Compound & Symmetry & Case & Method & Remark & Highest optical phonon frequency at Γ [cm^-1] & measured \\
\hline
Sr$_{2}$SeI$_{2}$ & P$\bar{3}$m1, No. 164 & - & r2SCAN+D3(BJ) & without LO-TO splitting & 167 & - \\
InSn & P6$_{3}$/mmc, No. 194 & - & PBEsol & without LO-TO splitting & 126 & - \\
Cu$_{2}$CrS$_{4}$ & I$\bar{4}$2m, No. 121 & at 8 gigapascals & r2SCAN+rVV10 & without LO-TO splitting & 499 & - \\
MgAg$_{2}$TiSe$_{4}$ & I$\bar{4}$, No. 82 & [110], [001] shear strain component = +1.5% & r²SCAN & without LO-TO splitting & 322 & - \\
hexagonal FeGe & P6/mmm & +3% biaxial strain in the (10-10) plane & r²SCAN & without LO-TO splitting & 298 & unstrained FeGe (cubic B20, P213): highest zone-centre phonon = 290 cm⁻¹ (single crystal, far-infrared reflectivity) \\
Ra2LaMoO6 & Fm-3m & -1% biaxial strain in the (001) plane & r²SCAN & without LO-TO splitting & 769 & - \\
InAl$_{3}$Ga$_{3}$P$_{4}$Sb$_{3}$ & Cm, No. 8 & biaxially strained by -1.5% in the (001) plane & PBEsol & without LO-TO splitting & 432 & - \\
NiAs-type scandium monotelluride & - & +3% [11$\bar{2}$0] uniaxial strain & r²SCAN & without LO-TO splitting & 210 & - \\
hexagonal diamond silicon & P6$_{3}$/mmc, No. 194 & biaxially strained by -3% in the (10$\bar{1}$0) plane & PBEsol & without LO-TO splitting & 522 & unstrained Si (4-layer polytype, P63/mmc): highest zone-centre phonon = 516 cm⁻¹ (powder, Raman at room temperature) \\
Tl$_{4}$BiSb$_{3}$ & I4/mmm, No. 139 & - & rVV10 & without LO-TO splitting & 83 & - \\
Mg$_{3}$MoP$_{4}$ & Pmn2$_{1}$, No. 31 & - & PET-OMAD-S (machine-learned potential) & without LO-TO splitting & 424 & - \\
Ge$_{13}$C & I$\bar{4}$m2, No. 119 & biaxially strained by +2% in the (001) plane & PBEsol & without LO-TO splitting & 418 & - \\
GePTe$_{3}$ & R$\bar{3}$, No. 148 & biaxially strained by +3% in the (0001) plane, cell otherwise fixed & r2SCAN+D3(BJ) & doubtful: it relaxed to a cell whose proportions differ from the given one's by over 8%; without LO-TO splitting & 295 & - \\
Cd5HgSe4Te2 & P3m1 & +4.5% uniaxial strain along [11-20], other dimensions held & Stillinger-Weber (force field) & without LO-TO splitting & 241 & - \\
Sn$_{3}$SeTe$_{2}$ & Immm, No. 71 & - & PBEsol & without LO-TO splitting & 121 & - \\
Sc3Zn2Ga & P-3m1 & +1.6% biaxial strain in the (0001) plane & PET-OMat-S (machine-learned potential) & without LO-TO splitting & 230 & - \\
ordered LiIn$_{0.5}$Al$_{0.5}$Se$_{0.5}$S$_{1.5}$ & P1, No. 1 & biaxially strained by +0.8% in the (001) plane & PBEsol & without LO-TO splitting & 427 & - \\
Al2Se2Te & I41md & at 8 GPa & PBEsol & without LO-TO splitting & 465 & - \\
ZrMn$_{2}$As$_{2}$ & I4/mmm, No. 139 & - & MACE-MPA-0 (machine-learned potential) & doubtful: it relaxed to a cell whose proportions differ from the given one's by over 8%; without LO-TO splitting & 303 & - \\
Nb$_{8}$Ag & I4/mmm, No. 139 & biaxially strained by +0.5% in the (001) plane & r²SCAN & without LO-TO splitting & 224 & - \\
LuZn$_{3}$InO$_{6}$ & R3m, No. 160 & - & SevenNet-l3i5+D3(BJ) (machine-learned potential) & without LO-TO splitting & 689 & - \\
ordered YP$_{0.75}$Sb$_{0.25}$ & Cmmm, No. 65 & - & HSE06 & without LO-TO splitting & 297 & - \\
Lu2S2Te & P-3m1 & - & PBEsol & without LO-TO splitting & 291 & - \\
Sn$_{2}$CuIn & P4/mmm, No. 123 & - & PBEsol & without LO-TO splitting & 135 & - \\